Computed values

Task: estimate the DFT-PBEsol result for GeSiC2 (R3m) (+3.6% shear strain between [1-100] and [0001]).
Answer: energy relative to the unstrained structure 4.916 meV/atom and shearing stress (τ) 3.715 GPa

Q: What does DFT-PBEsol give for Li3 S1 Se3 Ta1 (#160)?
A: The K_0 is 10 GPa.

Task: estimate the DFT-HSE06 result for Ba2ZnCu (P4/mmm) (on the lattice of Ba2AuCu).
Answer: theoretical electronic band gap 0.0 eV

Q: What does DFT-HSE06 give for Al4 As3 In2 P3 (#156) (-1% (0001) biaxial strain)?
A: The theoretical electronic band gap is 1.3 eV.

Task: estimate the DFT-HSE06 result for ordered Ga₀.₇₅Al₀.₂₅N (#156) (+1.2% (0001) biaxial strain).
Answer: theoretical electronic band gap 3.6 eV
In experiments on Ga0.75Al0.25N (alloy, P63mc), the band gap is 3.95 eV (film, 106 nm, 300 K, spectroscopic ellipsometry).

Task: estimate the DFT-HSE06 result for ordered In₀.₅Ga₀.₅Se₀.₂₅S₀.₇₅ (#6).
Answer: formation energy -0.6 eV atom⁻¹

Task: estimate the PET-OMAD-S (machine-learned potential) result for AlB2-type magnesium diboride (+1.5% axial strain in the [11-20] direction) (remark: without LO-TO splitting).
Answer: highest Γ-point phonon frequency 730 cm⁻¹

Task: estimate the DFT-r2SCAN result for zincblende cadmium(II) telluride (+1% axial strain in the [111] direction).
Answer: average volume per atom 35 Å3/atom
Experimentally, unstrained CdTe (F-43m) has a volume of 34.01 Å³/atom (diffraction).

Q: What does HSE06+D3 give for ZrCl₄ (zirconium chloride) (#121) (at 4 GPa)?
A: The theoretical direct gap E_g,dir is 5.437 eV.

Q: What does EAM (force field) give for Au1 Ni2 W1 (#119) (remark: without LO-TO splitting)?
A: The highest Γ-point phonon frequency is 234 cm⁻¹.

Q: What does PET-OMat-S (machine-learned potential) give for TaNbP2 (Pmm2) (-0.75% biaxial strain in the (010) plane)?
A: The lowest Γ-point phonon frequency excluding acoustic modes (imaginary reported as negative) is 79.03 cm⁻¹.

Task: estimate the HSE12 result for As4 Ca1 Mg5 (#164) (-4.5% (10-10) biaxial strain).
Answer: average volume per atom 21 Å3/atom

Task: estimate the PET-OMat-S (machine-learned potential) result for As2 In7 P2 Sb3 (#160).
Answer: lowest Γ-point phonon frequency excluding acoustic modes (imaginary reported as negative) 20.22 cm⁻¹

Q: What does PET-OMAD-S (machine-learned potential) give for ordered Cu₂HgSi₀.₅Ge₀.₅S₄ (#6)?
A: The polycrystalline shear wave velocity is 2.204 km s⁻¹ and the Debye temperature Θ_D from the average sound velocity is 275.9 K.

Task: estimate the DFT-HSE06 result for Ca2SrBr6 (P-62m).
Answer: theoretical electronic band gap 5.0 eV

Q: What does PET-OMAD-S (machine-learned potential) give for MgAgZn4Al6 (C2/m)?
A: The formation energy is 0.0 eV atom⁻¹.

Q: What does DFT-PBEsol give for ordered InP₀.₆As₀.₄ (#119) (remark: without LO-TO splitting)?
A: The highest Γ-point phonon frequency is 317 cm⁻¹.

Q: What does DFT-PBEsol give for Br1 Cd1 Cl2 Cs1 (#123)?
A: The theoretical electronic band gap is 1.2 eV.

Q: What does Stillinger-Weber (force field) give for ordered Cd₀.₅Zn₀.₂₅Hg₀.₂₅Te (#6)?
A: The VRH shear modulus G is 18.73 GPa, the polycrystalline Young's modulus (Hill) is 49.36 GPa, the largest normal-mode wavenumber at the simulation cell's Brillouin-zone center is 255.5 cm⁻¹, the excess enthalpy over a mechanical mixture of Pmc21 CdHgTe₂ and Pmc21 CdZnTe₂ is 4.390 meV/atom, the ν (Hill average) is 0.318 and the isotropic aggregate V_P is 3.308 km s⁻¹.

Q: What does DFT-r2SCAN give for Ba2MgSeO6 (Fm-3m) (remark: doubtful: two programs disagree under PBEsol)?
A: The theoretical electronic band gap is 1.4 eV.

Q: What does DFT-PBEsol give for Mg2Zn3CdS2Se4 (P1) (remark: without LO-TO splitting)?
A: The highest Γ-point phonon frequency is 346 cm⁻¹.

Q: What does DFT-PBEsol give for BaYAgTe3 (Cmcm)?
A: The theoretical direct gap E_g,dir is 0.922 eV.

Task: estimate the BEEF-vdW result for Cd4 Cu1 (#139).
Answer: density of states N(E) averaged over approximately E_F ± 0.2 eV 0.378 states/eV per atom

Task: estimate the BEEF-vdW result for Al2 Pd3 Y1 (#191).
Answer: lowest Γ-point phonon frequency excluding acoustic modes (imaginary reported as negative) -35.51 cm⁻¹

Q: What does SCAN+rVV10 give for Cd1 Cl6 Ge2 (#12)?
A: The theoretical electronic band gap is 3.4 eV.

Task: estimate the DFT-r2SCAN result for Cs2 Ge2 S2 Se2 Sr1 (#12).
Answer: theoretical electronic band gap 1.0 eV

Task: estimate the DFT-HSE06 result for Cu1 Ge1 Si1 Ta1 (#129).
Answer: theoretical electronic band gap 0.0 eV

Task: estimate the DFT-r2SCAN result for Cu2 S3 Ti1 (#12) (remark: without LO-TO splitting).
Answer: highest Γ-point phonon frequency 388 cm⁻¹

Q: What does DFT-PBEsol give for Cu1 Mg3 Zn2 (#38)?
A: The density of states N(E) averaged over approximately E_F ± 0.4 eV is 0.326 states/eV per atom and the largest normal-mode wavenumber at the simulation cell's Brillouin-zone center is 309.5 cm⁻¹.

Task: estimate the r2SCAN+rVV10 result for Ti2Pt2GaSb (I-42d).
Answer: theoretical electronic band gap 0.9 eV

Q: What does DFT-PBEsol give for Zn2ScGa3O8 (R-3m)?
A: The lowest Γ-point phonon frequency excluding acoustic modes (imaginary reported as negative) is 115.0 cm⁻¹, the orientationally averaged electronic relative permittivity ε_r,∞ is 4.370, the n_∞ (orientational average) is 2.090 and the birefringence (n_e − n_o) is 0.039.

Task: estimate the PBEsol+D3(BJ) result for Mg2Al2S2Se3 (P-3m1).
Answer: theoretical direct gap E_g,dir 1.604 eV